Simulation summary

[r2SCAN+D4] InGaAlP2As (space group Cm) (remark: doubtful: it includes the strain energy of another functional's geometry): formation energy per atom = -0.50 eV/atom
[RPA@PBEsol] cobalt palladium zinc nitride CoPdZn2N (space group P4/mmm) (remark: doubtful: it includes the strain energy of another functional's geometry): formation energy per atom = 0.08 eV/atom
[PET-OMAD-S (machine-learned potential)] cadmium lead antimonide CdPbSb2 (space group I-42d): V/N = 35.7 A^3/atom
[mTASK] Cs2SrGe2Se2S2 (space group C2/m): theoretical E_g^dir = 1.709 eV
[HSE06+D3(BJ)] H2Mg2O3 (space group P-3m1): V/N = 8.2 A^3/atom
[HSE06+BSE] Li2MgHgF6 (space group R3): binding energy of the lowest Q = 0 exciton = 1.394 eV, first bright exciton energy E_X = 3.691 eV, real part of the complex refractive index at 589 nm with excitonic effects = 1.640
[DFT (PBEsol)] cobalt tin fluoride CoSnF6 (space group R-3): V/N = 13.6 A^3/atom [lab value: volume = 13.65 Å³/atom (diffraction)]
[r2SCAN meta-GGA] zirconium niobium arsenide ZrNbAs (space group I4/mmm) (remark: without LO-TO splitting): highest-frequency Γ mode without LO–TO splitting = 280 1/cm
[rVV10] MoO2I2 (space group C2/c), external pressure of 4 GPa: V/N = 23.2 A^3/atom
[DFT (PBEsol)] PbSiGe6 (space group I-4), +3% biaxial (001) strain at constant perpendicular cell length: density of states N(E) averaged over approximately E_F ± 0.2 eV = 0.058 states/eV per atom, strain energy E_s = 18.02 meV atom⁻¹, average in-plane normal stress (+ tensile, − compressive) = 3.663 GPa
[PBE0] MgSc2ZrN4 (space group I-42m): theoretical band gap E_g = 4.28 eV
[r2SCAN meta-GGA] cesium potassium bromide CsK2Br3 (space group P-3m1): formation energy per atom = -2.08 eV/atom
[RS-DDH] strontium magnesium arsenide Sr2MgAs2 (space group Cmc2_1): theoretical band gap E_g = 1.93 eV
[r2SCAN meta-GGA] YScNi4Ga2 (space group P-6m2): theoretical band gap E_g = 0.00 eV
[HSE12s] dhcp Pd, +1.6% axial strain along [11-20] at fixed cross-section: density of states N(E) averaged over approximately E_F ± 0.2 eV = 1.112 states/eV per atom, mean magnitude of the group velocity on the Fermi surface = 3.815 10⁵ m/s, strain energy E_s = -10.83 meV atom⁻¹, uniaxial stress (+ tensile, − compressive) = -0.708 GPa
[TPSS] LaAuOS (space group Cmme) (remark: doubtful): effective mass of electrons = 0.31 m₀
[DFT-LDA] potassium calcium zirconium sulfide K2CaZrS4 (space group P2/m): effective mass of electrons = 0.51 m₀
[DFT (PBEsol)] WTaGe2Si2 (space group Cm): room-temperature resistivity = 14.9 μΩ-cm
[DFT (PBEsol)] K2RbTlI4 (space group P2/m): V/N = 43.8 A^3/atom
[r2SCAN+rVV10] Sn2PtS3Se3 (space group Cm): shortest bond length from Sn to its first coordination sphere = 2.565 angstrom, largest Sn–ligand distance in the first coordination shell = 2.693 angstrom
[HSE06 hybrid DFT] zinc tin antimonide Zn4SnSb (space group P4/mmm) (remark: without LO-TO splitting): highest-frequency Γ mode without LO–TO splitting = 165 1/cm
[PET-OMAD-S (machine-learned potential)] strontium aluminum telluride SrAl2Te4 (space group P4/nbm): elastic stiffness constant C44 = 17.80 GPa, Hill-averaged Poisson ratio = 0.235, v_L (polycrystal) = 3.144 km s⁻¹, polycrystalline transverse sound velocity = 1.851 km s⁻¹, Debye temperature Θ_D from the average sound velocity = 192.6 K
[HSE06 hybrid DFT] SnGeSSe (space group R3m), at 1.5 GPa: theoretical band gap E_g = 0.40 eV
[r2SCAN meta-GGA] Be3HgS2Se2 (space group Fmm2): mean nearest-neighbour (NN) distance of mercury for a coordination number of 4 = 2.551 angstrom
[DFT (PBEsol)] BaGeAs2O8 (space group C2/m): low-frequency dielectric constant = 12.2
[HISS] InGa2BPN3 (space group Cm): V/N = 12.3 A^3/atom
[HISS] intermetallic LaMgAg2In2 (space group P-3m1): frequency of the lowest Γ-point optical mode (negative values denote imaginary frequencies) = 46.29 1/cm
[vdW-DF3-opt1] magnesium yttrium aluminum germanide MgYAlGe2 (space group P3m1): V/N = 21.4 A^3/atom
[r2SCAN meta-GGA] PbB2SnO6 (space group R-3), +1% uniaxial strain along [0001]: strain energy E_s = 0.284 meV atom⁻¹, uniaxial stress (+ tensile, − compressive) = 0.758 GPa
[r2SCAN meta-GGA] intermetallic AlZr (space group P4/nmm): density of states N(E) averaged over approximately E_F ± 0.2 eV = 0.826 states/eV per atom, mean magnitude of the group velocity on the Fermi surface = 3.971 10⁵ m/s, Drude plasma energy ħω_p averaged over directions = 5.316 eV, unscreened plasma energy in the basal plane = 6.033 eV, c-axis Drude plasma frequency = 3.463 eV, ρ × λ (directional average) = 9.714 10⁻¹⁶ Ω m²
[r2SCAN meta-GGA] intermetallic MoRu2Cu (space group P4/mmm): ρλ figure of merit for basal-plane transport = 9.586 10⁻¹⁶ Ω m², ρλ along the c-axis = 25.55 10⁻¹⁶ Ω m²
[DFT (PBEsol)] cubic perovskite BaNbO3 (space group Pm-3m), at 15 GPa: V/N = 12.7 A^3/atom [lab value: BaNbO3 (Pm-3m) at ambient pressure: volume = 13.18 Å³/atom (diffraction)]